Computed values

According to mBEEF, zinc-blende InP [F-43m] has a computed lowest direct bandgap of 1.163 eV. In the lab, InP (F-43m) shows a band gap of 1.35 eV (300 K). At the HSE06+D3 level, a sheet of In4Se3S [P2/m] (2 layers) shows a computed lowest direct bandgap of 1.987 eV and a hole effective mass (harmonic mean over directions) of 5.047 m0. At the r2SCAN+D4+SOC level, a Mg2STe(11-20) slab [R3m] (d_slab = 6.4 Å) shows a computed lowest direct bandgap of 2.841 eV. At the HSE06+D3 level, a sheet of Hf2S3Se [Pm] (2 layers) shows a computed lowest direct bandgap of 1.714 eV. According to hybrid DFT (HSE06), a LiCl(101) slab [P42/mnm] (d_slab = 10.1 Å) has a computed lowest direct bandgap of 6.954 eV. Experimentally, bulk LiCl (Fm-3m) has a band gap of 9.4 eV. According to hybrid DFT (HSE06), a WScN3(010) slab [P21/m] (d_slab = 6.9 Å) has a computed lowest direct bandgap of 2.438 eV. At the hybrid DFT (HSE06) level, Al2GaP2Sb [I-4m2] shows a computed lowest direct bandgap of 1.798 eV and a hole effective mass (harmonic mean over directions) of 0.252 m0. At the DFT (PBEsol) level, an AgScF4(010) slab [P21/c] (d_slab = 5.2 Å) shows a computed lowest direct bandgap of 3.436 eV.